1. SbNbS4 (P-6m2, no. 187), biaxially strained by +2% in the (0001) plane: PBE+D3(BJ) (remark: without LO-TO splitting) top zone-centre optical mode 361 cm^-1
2. B3P2As (I-4m2, no. 119), ε_[100] = -0.5%, uniaxial: MACE-MPA-0+D3(BJ) (machine-learned potential) (remark: without LO-TO splitting) top zone-centre optical mode 602 cm^-1
3. delta-WN (P-6m2, no. 187), biaxially strained by +2% in the (0001) plane: DFT (PBEsol) (remark: without LO-TO splitting) top zone-centre optical mode 472 cm^-1
4. TiCu (P4/nmm, no. 129), biaxially strained by -1.5% in the (001) plane: EAM (force field) (remark: without LO-TO splitting) top zone-centre optical mode 273 cm^-1
5. C (R-3m, no. 166), biaxially strained by -1.6% in the (0001) plane: rev-vdW-DF2 (remark: without LO-TO splitting) top zone-centre optical mode 1657 cm^-1 [lab value: unstrained C (diamond, Fd-3m): highest zone-centre phonon = 1332 cm⁻¹ (single crystal, Raman)]
6. Ga2AlSbAs2 (Pm, no. 6): MACE-MPA-0 (machine-learned potential) (remark: without LO-TO splitting) top zone-centre optical mode 332 cm^-1
7. B6NSb5 (P3m1, no. 156): DFT-LDA (remark: without LO-TO splitting) top zone-centre optical mode 971 cm^-1
8. Al2PAs (R3m, no. 160), biaxially strained by -2.4% in the (0001) plane: GFN1-xTB (tight binding) (remark: without LO-TO splitting) top zone-centre optical mode 416 cm^-1
9. SnSi5Ge6 (C2, no. 5), biaxially strained by -1% in the (010) plane: DFT (PBEsol) (remark: without LO-TO splitting) top zone-centre optical mode 407 cm^-1
10. S (P3221, no. 154), ε_[1-100] = +1.5%, uniaxial: PBE+D3(BJ) (remark: without LO-TO splitting) top zone-centre optical mode 461 cm^-1 [lab value: unstrained S (Fddd): highest zone-centre phonon = 476.8 cm⁻¹ (vibrational spectroscopy below 20 K)]
11. CdCl2 (R-3m), -0.75% biaxial strain in the (0001) plane: PET-OMat-S+D3(BJ) (machine-learned potential) (remark: without LO-TO splitting) top zone-centre optical mode 224 cm^-1
12. AgCu2Sn (R3m, no. 160): PET-MAD-S 1.6 (machine-learned potential) (remark: without LO-TO splitting) top zone-centre optical mode 179 cm^-1
13. Cd3HgS3Se (Pm, no. 6): SevenNet-l3i5 (machine-learned potential) (remark: without LO-TO splitting) top zone-centre optical mode 262 cm^-1
14. Cs4SnPBr3 (P-6m2, no. 187): PET-MAD-S 1.6 (machine-learned potential) (remark: without LO-TO splitting) top zone-centre optical mode 336 cm^-1
15. GaAlP2 (P3m1, no. 156), ε_[0001] = -0.8%, uniaxial: GFN1-xTB (tight binding) (remark: without LO-TO splitting) top zone-centre optical mode 370 cm^-1
16. PbSn4S5 (I4/mmm, no. 139): PET-MAD-S 1.6 (machine-learned potential) (remark: without LO-TO splitting) top zone-centre optical mode 223 cm^-1
17. Al4SeS3 (Pm, no. 6): DFT (PBEsol) (remark: without LO-TO splitting) top zone-centre optical mode 482 cm^-1
18. HfSi4C5 (R3m, no. 160): PET-MAD-S 1.6 (machine-learned potential) (remark: without LO-TO splitting) top zone-centre optical mode 897 cm^-1
19. hexagonal close-packed Rh, pressure: 4.5 GPa: DFT (r2SCAN) (remark: without LO-TO splitting) top zone-centre optical mode 256 cm^-1
20. ZrSe2, 2D form, uniaxial ε = -2.4% along the shortest lattice translation: DFT (PBEsol) (remark: without LO-TO splitting) top zone-centre optical mode 263 cm^-1
21. B1 CsI, +3% (001) biaxial strain, out-of-plane dimension fixed: PBE+D3(BJ) (remark: without LO-TO splitting) top zone-centre optical mode 66 cm^-1 [lab value: unstrained CsI (Pm-3m): highest zone-centre phonon = 63.71 cm⁻¹ (measured phonon dispersion)]
22. InGaAlP3 (P3m1, no. 156): PET-MAD-S 1.6 (machine-learned potential) (remark: without LO-TO splitting) top zone-centre optical mode 464 cm^-1
23. rock-salt NaBr, ε_[001] = +2%, uniaxial: PBEsol+D3(BJ) (remark: without LO-TO splitting) top zone-centre optical mode 163 cm^-1 [lab value: NaBr (Fm-3m): highest zone-centre phonon = 135 cm⁻¹ (film, far-infrared transmission)]
24. zinc-blende SiGe: GFN1-xTB (tight binding) (remark: without LO-TO splitting) top zone-centre optical mode 333 cm^-1 [lab value: Si0.5Ge0.5 (diamond-type random alloy, Fd-3m): highest zone-centre phonon = 490 cm⁻¹ (film, 300 K, Raman scattering)]